Computed values

We ran PBEsol+D3 on layered alpha-lithium aluminate (-2.4% equibiaxial strain in (0001)) and found that its V/N is 8 Å^3/atom. Experimentally, unstrained LiAlO2 (P41212) has a volume of 10.43 Å³/atom (345 K, diffraction).
When Cd3 S5 Te1 Zn3 (P3m1, no. 156) is calculated with DFT (PBEsol), the a is 4.004 Å, the lattice parameter c is 20.10 Å, the ρ$_{calc}$ is 4.888 g/cm^3 and the ⟨d$_{NN}$⟩ is 2.419 Å.
When Y2InN3 (Immm) is calculated with DFT (PBEsol), the minimum optical phonon frequency ω$_{min}$ at the Γ point (imaginary modes negative) is 102.7 cm⁻¹.
We ran PET-MAD-S 1.6+D3(BJ) (machine-learned potential) on ZnGeN$_{2}$ (zinc germanium nitride) (P3m1, no. 156) and found that its ΔH$_{f}$ is -0.2 eV per atom.
We ran r2SCAN meta-GGA on Ta5MoN6 (P-6m2) (-1.2% biaxial strain in the (0001) plane) and found that its V/N is 11 Å^3/atom.
When Ti1 W1 (Cmmm, no. 65) ([001] axis strained uniaxially by +2.4%) is calculated with DFT (PBE), the V/N is 16 Å^3/atom.
When Cu3 Ga1 (Pm$\bar{3}$m, no. 221) is calculated with SevenNet-0 (machine-learned potential), the V/N is 13 Å^3/atom.
We ran DFT-LDA on Hf3 O8 Zr1 (P$\bar{4}$m2, no. 115) (+1.6% equibiaxial strain in (110)) and found that its V/N is 11 Å^3/atom.
When ZrHf2TiS8 (C222) is calculated with MACE-MPA-0 (machine-learned potential), the ΔH$_{f}$ is -1.4 eV per atom.
When Br1 Cl1 N2 Zr2 (Pmm2, no. 25) is calculated with PBEsol0, the computed E$_{g}$^dir is 3.534 eV.
We ran PET-MAD-S 1.6 (machine-learned potential) on C2 Ge1 Pb5 (R3m, no. 160) and found that its shear modulus (VRH average) is 6.66 GPa, its VRH Young's modulus is 18.90 GPa, its elastic constant C$_{11}$ is 62.34 GPa, its elastic constant C$_{12}$ is 30.08 GPa, its elastic constant C$_{13}$ is 25.43 GPa and its elastic constant C$_{33}$ is 66.18 GPa.
We ran DFT (PBEsol) on Cu1 Fe1 Li2 O4 (I$\bar{4}$m2, no. 119) ([001] axis strained uniaxially by -1%) and found that its magnetization M is 0.5 μB/atom.
When Cu (copper) is calculated with DFT-LDA (remark: doubtful), the incompressibility is 199 GPa. As measured, it has a bulk modulus of 140 GPa (293 K, soft).
We ran MACE-MPA-0 (machine-learned potential) on Ge2 Nb1 O8 Sc1 (I$\bar{4}$, no. 82) and found that its incompressibility is 195 GPa.
When hcp silver (initially HCP) is calculated with SCC-DFTB (tight binding), the near-Fermi-level density of states (DOS, window half-width ≈ 0.2 eV) is 0.354 states/eV per atom, the mean magnitude of the group velocity on the Fermi surface is 11.10 10⁵ m/s and the energy difference ΔE with respect to the P63/mmc phase is 1.64 meV per atom.
We ran LAK on Ag1 Cu1 Ga1 (R3m, no. 160) and found that its mean magnitude of the group velocity on the Fermi surface is 10.65 10⁵ m/s.